DFT results

AlGaO2Cl2 (space group Pmm2) by AFQMC -> atomization energy per atom 4.662 eV per atom
ZnAl2SeTe3 (space group P1) by HSE06 -> volume per atom 29.4 Å³/atom
SnMg3SeTe3 (space group Pmm2) by optB88-vdW -> directionally averaged hole effective mass (harmonic mean) 0.757 m₀
Nb2Co3Cu (space group R-3m) by HSE06 (remark: doubtful: the cells may be in different spin or electronic states, so their differences needn't come from the stated change) -> volume per atom 12.6 Å³/atom
bismuth oxysulfide (Bi2O2S) (space group P-3m1) by vdW-DF-cx -> theoretical band gap E_g 1.59 eV
InGaAlBAs4 (space group I-4) by PBEsol (remark: without LO-TO splitting) -> highest optical phonon frequency at Γ 556 cm-1
gamma-SrRh2As2, +2.4% uniaxial strain along [001] by r2SCAN -> theoretical band gap E_g 0.00 eV
In5As2P3 (space group R3m) by GFN1-xTB (tight binding) -> arithmetic mean of the Voigt and Reuss shear moduli 18.23 GPa, Hill-averaged Young's modulus 49.74 GPa, single-crystal elastic constant C11 89.79 GPa, single-crystal elastic constant C12 49.54 GPa, single-crystal elastic constant C13 43.37 GPa, single-crystal elastic constant C33 97.36 GPa
Zr3Sc3Ru2Pd4 (space group I4/mmm) by r2SCAN (remark: without LO-TO splitting) -> highest optical phonon frequency at Γ 262 cm-1
Ge2Si (space group P3m1) by Tersoff (force field) -> volume per atom 21.7 Å³/atom
Mo3WO12 (space group Cm) by r2SCAN (remark: without LO-TO splitting) -> highest optical phonon frequency at Γ 1027 cm-1
Y4Al3GaO12 (space group P-1) by r2SCAN+rVV10 -> volume per atom 10.3 Å³/atom
β-Ti3Au (space group Pm-3n) by PBEsol+SOC -> density of states within about 0.2 eV of the Fermi energy 0.990 states/eV per atom
TlLiCd3O4 (space group Cm), on the lattice of CsLiCd3O4 by MACE-MPA-0 (machine-learned potential) (remark: without LO-TO splitting) -> highest optical phonon frequency at Γ 451 cm-1
Ta2V2CN (space group Pm) by WC -> density of states within about 0.2 eV of the Fermi energy 0.512 states/eV per atom
BaMoRuAs2 (space group I-4m2) by HSE06 -> density of states within about 0.2 eV of the Fermi energy 0.589 states/eV per atom
Ba10LaMg (space group I4/mmm) by PBEsol+SOC -> density of states within about 0.4 eV of the Fermi energy 1.581 states/eV per atom
K2NaIrH6 (space group Fm-3m) by PBEsol -> longitudinal sound velocity v_l (polycrystalline) 3.927 km s⁻¹, v_t (polycrystal) 2.315 km s⁻¹, θ_D from the mean sound velocity 326.7 K
Nb6AlGa (space group Pm-3) by HSE06 -> theoretical band gap E_g 0.00 eV
Ca6Al3GaAs8 (space group P1) by PBEsol -> E_f -0.93 eV per atom
CaPdSn (space group P4/nmm) by SevenNet-l3i5 (machine-learned potential) -> volume per atom 25.0 Å³/atom
LiZnPSe4 (space group I-4) by r2SCAN -> E_f -0.62 eV per atom
indium monoselenide (InSe) (space group C2/m), +1.5% biaxial strain in the (100) plane, other dimensions held by PET-MAD-S 1.6+D3(BJ) (machine-learned potential) (remark: doubtful: it relaxed to a cell whose proportions differ from the given one's by over 8%; without LO-TO splitting) -> highest optical phonon frequency at Γ 224 cm-1; vs lab value: unstrained InSe (gamma (layered), R3m): highest zone-centre phonon = 227 cm⁻¹ (Raman)
Sr4SeTeS2 (space group Cmmm) by HSE06 -> mass density 4.172 g/cm3, average nearest-neighbor distance ⟨d_NN⟩ 3.107 Å, lattice parameter a 8.880 Å, cell length b 12.56 Å, cell length c 4.435 Å, average distance between Te and its 6 nearest neighbours 3.200 Å